Calculated properties

Q: What does PET-OMat-S (machine-learned potential) give for CoFeN2 [P-4m2] (+1.6% biaxial strain parallel to (001))?
A: The lowest zone-center optical phonon frequency (negative if imaginary) is 122.7 1/cm.

Q: What does LDA give for zinc germanium nitride [R3m] (+1.6% biaxial strain parallel to (0001), zero out-of-plane strain) (remark: without LO-TO splitting)?
A: The maximum zone-center phonon frequency (no LO-TO splitting) is 762 1/cm.
In experiments on unstrained ZnGeN2 (Pna21), the highest zone-centre phonon is 785.9 cm⁻¹ (single crystal, polarized micro-Raman).

Task: estimate the PBE result for HfMoN2 [P-3m1] (-2% biaxial strain in the (11-20) plane).
Answer: atomic volume 10.7 Å^3/atom

Q: What does r²SCAN give for MgRu [P4/mmm] (remark: without LO-TO splitting)?
A: The maximum zone-center phonon frequency (no LO-TO splitting) is 296 1/cm.

Task: estimate the r2SCAN+D3(BJ)+SOC result for zinc-blende silver bromide.
Answer: G_Hill 1.37 GPa, aggregate Young's modulus Y (VRH) 4.06 GPa, energy relative to the rock-salt phase 64.94 meV atom⁻¹, Voigt-Reuss-Hill Poisson ratio ν_VRH 0.480, longitudinal wave speed c_L in a polycrystal 2.638 km s⁻¹ and aggregate shear-wave velocity V_S 0.512 km s⁻¹
In the lab, AgBr (Fm-3m) shows a Young's modulus of 25.3 GPa, a Poisson's ratio of 0.399 and a longitudinal speed of sound of 3.06 km/s (low temperature, LA phonon velocity near zone centre). In the lab, AgBr (rock salt, Fm-3m) shows a shear modulus of 8.78 GPa (single crystal, 300 K, Hill average of measured single-crystal constants, ultrasonic pulse).

Q: What does HSE06 give for Si11Sn [R3] (+1.5% biaxial strain parallel to (0001))?
A: The theoretical energy band gap is 0.85 eV.

Task: estimate the PET-OMat-S (machine-learned potential) result for Ag3CuPd2Sn2 [Amm2] (remark: without LO-TO splitting).
Answer: maximum zone-center phonon frequency (no LO-TO splitting) 169 1/cm

Q: What does rev-vdW-DF2 give for PbCr2GeO6 [P4mm] (on the lattice of PbTi2GeO6)?
A: The ⟨d_NN⟩ is 1.927 Å and the d_avg (Cr site to first-shell neighbours) is 1.871 Å.

Task: estimate the PBEsol result for lanthanum dititanate [Cmc21] (-0.5% biaxial strain parallel to (010)) (remark: without LO-TO splitting).
Answer: maximum zone-center phonon frequency (no LO-TO splitting) 801 1/cm

Task: estimate the non-SCC DFTB (tight binding) result for alpha-quartz silica (10 GPa) (remark: without LO-TO splitting).
Answer: maximum zone-center phonon frequency (no LO-TO splitting) 1153 1/cm
When SiO2 (P3221) at ambient pressure is measured, the highest zone-centre phonon is 1157 cm⁻¹ (1.5 K, infrared reflectivity fit).

Task: estimate the r²SCAN result for CV2 [P-3m1] (+2.25% biaxial strain parallel to (0001)).
Answer: theoretical energy band gap 0.00 eV
Measurements on unstrained VC0.5 (alloy, orthorhombic, Pbcn) find a band gap of 0 eV (a metal, no gap).

Q: What does PBE+D4 give for a two-dimensional structure of AgGaSSe (remark: doubtful)?
A: The work function φ is 5.37 eV.

Task: estimate the PBEsol result for zinc-blende aluminum phosphide [F-43m] (-0.5% biaxial strain parallel to (110)).
Answer: atomic volume 20.3 Å^3/atom

Task: estimate the Stillinger-Weber (force field) result for Hg2SSe [P-4m2].
Answer: atomic volume 26.6 Å^3/atom

Q: What does r²SCAN give for Ag3Bi2In3 [Pm] (6 GPa)?
A: The a is 5.624 Å, the length of lattice vector b is 4.579 Å, the unit-cell edge length c is 7.048 Å, the mass per unit volume is 10.03 g/cm³, the ⟨d_NN⟩ is 2.849 Å and the shortest bond length from Ag to its first coordination sphere is 2.782 Å.

Q: What does PBEsol give for CO4Si [P21] (+1.6% biaxial strain parallel to (010))?
A: The atomic volume is 11.0 Å^3/atom.

Q: What does PBEsol give for Bi2FeO6Sc [R3] (remark: doubtful: it includes the strain energy of another functional's geometry)?
A: The formation energy per atom is -1.84 eV per atom.

Q: What does PBEsol give for CdLi6Zn [R-3m]?
A: The lowest zone-center optical phonon frequency (negative if imaginary) is 67.37 1/cm.

Q: What does PBE give for KAuO2 [Cmcm] (+2% uniaxial strain along [001], other dimensions held)?
A: The theoretical energy band gap is 1.28 eV.

Task: estimate the r²SCAN result for C4Cd3CoO12 [R-3].
Answer: magnetic moment per atom 0.15 μ_B/atom

Q: What does PBE give for Bi2Pt3Se2 [I213]?
A: The formation energy per atom is -0.31 eV per atom.

Task: estimate the LDA result for Hg3S2Te [I4/mmm].
Answer: C33 140.1 GPa, C44 20.08 GPa, Voigt-Reuss-Hill Poisson ratio ν_VRH 0.355, longitudinal wave speed c_L in a polycrystal 3.326 km s⁻¹, aggregate shear-wave velocity V_S 1.575 km s⁻¹ and Debye temperature (elastic) 187.9 K

Q: What does SevenNet-0 (machine-learned potential) give for Ag3EuLi2 [Cmmm] (remark: without LO-TO splitting)?
A: The maximum zone-center phonon frequency (no LO-TO splitting) is 378 1/cm.

Q: What does PET-OMAD-S (machine-learned potential) give for γ-NOTa (+1.6% biaxial strain parallel to (001))?
A: The strain energy E_s is 10.16 meV atom⁻¹ and the mean in-plane normal stress in the tension-positive convention is 7.434 GPa.

Q: What does LDA give for KO2Sb [R-3m] (remark: doubtful: the gap is so narrow that the bands may be crossed or inverted)?
A: The theoretical direct band gap is 1.412 eV.

Task: estimate the PBE result for Li2HfWO6 [C2] (-0.8% uniaxial strain along [001]).
Answer: strain energy E_s 0.385 meV atom⁻¹ and uniaxial stress σ (positive in tension) -0.837 GPa

Q: What does AM05 give for InCuO [Cmme] (remark: doubtful: the average over energy may be far from the value at the Fermi level itself, and can even change the other way)?
A: The DOS within ~0.4 eV of E_F is 0.204 states/eV per atom.

Q: What does r²SCAN give for HfMg2O6Ti [Fm-3m]?
A: The m_e* is 0.32 m_e.

Q: What does LDA give for Mo2TaW3 [Cm] (under uniaxial strain of -3% in the [010] direction)?
A: The DOS within ~0.2 eV of E_F is 0.422 states/eV per atom, the strain energy E_s is 16.18 meV atom⁻¹ and the uniaxial stress σ (positive in tension) is -10.91 GPa.

Task: estimate the rev-vdW-DF2 result for CdSnTe2 [P-6m2] (6 GPa).
Answer: DOS within ~0.2 eV of E_F 0.440 states/eV per atom

Task: estimate the HSE06+D3(BJ) result for cadmium metastannate [R32] (lattice fixed to that of ZnSnO3).
Answer: theoretical direct band gap 2.742 eV
Measurements on unstrained CdSnO3 (Pnma) find a band gap of 3.0 eV (powder).

Q: What does PBEsol give for NiPtSi4 [R-3m]?
A: The atomic volume is 14.6 Å^3/atom.